Calculated properties

[rVV10] chalcopyrite CuFeS2 (remark: without LO-TO splitting): highest zone-center phonon = 357 cm-1
[AM05] marcasite-type OsP2: formation energy = -0.59 eV/atom [lab value: formation enthalpy -33 kcal/mol (298 K)]
[GGA-PBE] monoclinic SrAl2O4 (P2_1): volume = 14.1 Å³/atom [lab value: volume 13.71 Å³/atom (diffraction)]
[MS2] K2Hg(CN)4 (Fd-3m): isotropic shear modulus = 3.04 GPa, isotropic Young's modulus = 8.60 GPa, isotropic Poisson's ratio = 0.414, elastic constant C11 = 22.1 GPa, elastic constant C12 = 13.9 GPa, elastic constant C13 = 13.9 GPa
[HSE06 with spin-orbit coupling] wurtzite ZnS, r2SCAN-optimized structure: theoretical band gap = 3.42 eV [lab value: band gap 3.91 eV (2H, 2 K, gap at Gamma)]
[GGA-PBEsol] YCo3B2 (P6/mmm): formation energy = -0.56 eV/atom
[r2SCANh] Ba2SmInSe5 (Cmc21) (remark: 4f levels left out): theoretical band gap = 2.12 eV
[GGA-PBE] chalcopyrite AgGaS2 (I-42d): volume = 22.2 Å³/atom [lab value: volume 21.30 Å³/atom (diffraction)]
[GGA-PBE] D03 Fe3Ga: lattice constant a = 5.758 Å [lab value: a = 5.812 Å]
[PBE0] NaCl-type NaBr: formation energy = -1.73 eV/atom [lab value: formation enthalpy -361 kJ/mol (compiled standard enthalpy)]
[GGA-PBE] cubic Cs2AgInCl6: lattice constant a = 10.664 Å [lab value: a = 10.481 Å (cubic double perovskite (elpasolite), powder XRD)]
[HSE06+D3] Ba3Gd2P4S16 (Pbcn) (remark: in its own antiferromagnetic order): magnetic moment = 0.00 μB/atom
[RPBE] AlO(OH) (Pmn21): lattice constant a = 2.881 Å, lattice constant b = 4.332 Å, lattice constant c = 4.836 Å [lab value: a = 2.83 Å (single crystal, 295 K, single-crystal X-ray diffraction, on the paper's own axes)]
[r²SCAN] orthorhombic Ba5In4Te4S7 (Imm2): theoretical band gap = 1.64 eV [lab value: band gap 2.13 eV (optical absorption edge)]
[r2SCAN+D4] 1T-TiS2: theoretical least direct gap = 0.62 eV
[HSE06+D3] CeN (Fm-3m): formation energy = -1.66 eV/atom [lab value: formation enthalpy -78 kcal/mol (298 K)]
[MS2] ceria (CeO2) (Fm-3m): elastic constant C33 = 363 GPa, elastic constant C44 = 56.7 GPa, elastic constant C66 = 56.7 GPa [lab value: C44 60 GPa (Brillouin scattering)]
[LAK] trigonal Te (P3121): volume = 42.4 Å³/atom [lab value: volume 33.94 Å³/atom (diffraction)]
[MS2] BaSn5 (P6/mmm): longitudinal speed of sound = 3.08 km/s, transverse speed of sound = 1.65 km/s, Debye temperature = 175 K [lab value: Debye temperature 182 K (roughly, from the low-temperature heat capacity, on a single crystal)]
[rVV10] zinc-blende BAs: formation energy = 0.02 eV/atom
[r2SCANh] trigonal MnBr2 (P-3m1) (remark: in its own antiferromagnetic order): magnetic moment = 0.00 μB/atom
[r2SCAN+D3] monoclinic SrGa2O4 (P2_1/c): lattice constant a = 8.340 Å, lattice constant b = 8.955 Å, lattice constant c = 10.661 Å, cell angle β = 93.96 degrees
[LAK] Hg3Se2Br2 (C2/m): formation energy = -0.33 eV/atom
[r2SCAN+rVV10] orthorhombic CuGeO3 (Pmma): formation energy = -1.40 eV/atom